DFT results

- (11-20)-oriented Cu3Ni2Ru2 surface (space group R3m, no. 160), 3.9 Å slab: PBEsol (remark: doubtful) largest atomic spin magnetic moment 0.615 μ_B
- Sc4GeO8 (space group C2/m): HSE06 calculated bandgap energy 5.20 eV
- scheelite CaO4W: r²SCAN volume 13.0 A^3/atom; vs observed: volume = 13.03 Å³/atom (diffraction)
- LaZnPS (space group R-3m), neutral Zn-on-La antisite, 32-atom cell, from the pure elements: r²SCAN+D3(BJ) energy of formation 4.87 eV
- WZnAl2 (space group I-4m2): r²SCAN+D3(BJ) DOS within ~0.2 eV of EF 0.122 states/eV per atom
- BeS4Zn3 (space group I-42m, no. 121): HSE06 lattice constant a 5.285 Å, lattice constant c 10.53 Å, density 3.766 g/cm³, average nearest-neighbour interatomic distance 2.208 Å, shortest nearest-neighbor distance 2.126 Å
- Bi2U (space group P4/nmm, no. 129): HSE12 (remark: not the ground state) calculated bandgap energy 0.00 eV; vs observed: band gap = 0 eV (a metal, no gap)
- AlAuHfNi (space group P-3m1, no. 164), Ta-on-Hf substitution (TaHf), 1 of 8 replaced: optB88-vdW (remark: doubtful: it includes the strain energy of another functional's geometry) substitutional energy 1.36 eV
- Mn5Al8 (space group R3m), Cd substituting for Al (next to 9 Al and 3 Mn), 1 in 16: PBEsol+DMFT long-time d-shell moment in the paramagnet (maximum over sites) 1.843 μ_B, maximum instantaneous local moment of a d shell 2.571 μ_B
- MoCo2Al (space group Fm-3m): r²SCAN formation enthalpy -0.24 eV atom⁻¹
- AlB2-type B2Y: r²SCAN-L DOS within ~0.4 eV of EF 0.305 states/eV per atom
- ordered Hf1.5Zr0.5Rh (space group P4mm, no. 99): r²SCAN+SOC DOS within ~0.4 eV of EF 0.726 states/eV per atom
- ScFe4Ga (space group F-43m), Nb substituting for Sc, 1 in 4: PBEsol substitutional energy 0.10 eV
- HfO8Pb6 (space group Fm-3m, no. 225): r²SCAN (remark: doubtful) hole effective mass (harmonic mean over directions) 0.389 m_e
- Cs2TeCl4Br2 (space group I4/mmm), (101) surface, 12.2 Å film: HSE06 electron affinity 3.16 eV
- (100)-oriented zircon-type LuO4V surface (space group I4_1/amd, no. 141), 7.0 Å slab: r²SCAN electron affinity 4.28 eV
- FeRhCo2 (space group I-4m2), (100) surface, 7.2 Å film: PET-OMat-S (machine-learned potential) surface formation energy 2.36 J/m2
- Cs2LiPO4 (space group Cmc21), Mg substituting for Li, 1 in 4: r²SCAN+D3(BJ)-ATM (remark: doubtful: it includes the strain energy of another functional's geometry) substitutional energy 1.95 eV
- (110)-oriented Mn surface (space group Pm-3n, no. 223), 8.5 Å slab: PBEsol (remark: doubtful) DOS within ~0.2 eV of EF 1.466 states/eV per atom, spin polarisation of the electronic states near the Fermi level -2.29 %, largest atomic spin magnetic moment 3.071 μ_B
- (10-10)-oriented AlCCrTa surface (space group P6_3mc, no. 186), 5.1 Å slab: HSE06 net magnetization 0.64 Bohr magnetons per atom
- Ga2MnNi3 (space group P-3m1, no. 164): PET-OMat-S (machine-learned potential) formation enthalpy -0.32 eV atom⁻¹
- AuAg4In (space group Cmmm), (100) surface, 4.1 Å film: PET-OMat-S (machine-learned potential) surface formation energy 0.76 J/m2
- Al2CoMn2Ni2Pt (space group P-4m2, no. 115), Cd-on-Mn substitution (CdMn), 1 of 8 replaced: r²SCAN (remark: doubtful: it relaxed to a cell whose proportions differ from the given one's by over 8%) substitutional energy 1.66 eV
- (100)-oriented AlNi5Pt6 surface (space group C2/m, no. 12), 12.9 Å slab: HSE06 (remark: doubtful) vacuum work function 4.72 eV
- Cs2PoCl2Br4 (space group I4/mmm), (101) surface, 18.8 Å film: r²SCAN electron affinity 3.52 eV
- Ag3Au3Cu (space group Imm2): PBEsol (remark: doubtful: the cell and its end members may not have kept one structure) energy relative to the composition-weighted average of Ag6Cu and Au6Cu in their Immm forms -37.22 meV atom⁻¹
- Mg6O8Si (space group Fm-3m, no. 225), Au-on-Mg substitution (AuMg), 1 of 12 replaced: r²SCAN (remark: doubtful) net spin magnetisation per cell 0.500 μ_B, largest atomic spin magnetic moment 0.268 μ_B
- ordered Al0.2In0.8As0.4Sb0.6 (space group Cm, no. 8): CAM-B3LYP calculated bandgap energy 2.85 eV
- Cu9MgSn2 (space group C2/m, no. 12), neutral Cu monovacancy (VCu) (site 3 of 3), 36-site supercell, all Δμ = 0 relative to the elemental phases: PBEsol energy of formation 0.97 eV
- YAgS2 (space group P2/m): N12 conduction-band effective mass 0.38 m_e
- Ge2Mn3 (space group R-3m, no. 166): SCAN+rVV10 DOS within ~0.4 eV of EF 0.575 states/eV per atom, spin polarisation of the electronic states near the Fermi level -45.46 %, largest atomic spin magnetic moment 2.756 μ_B
- Mg2Pb (space group Fm-3m), Cu substituting for Mg, 1 in 16: TPSS DOS within ~0.4 eV of EF 0.183 states/eV per atom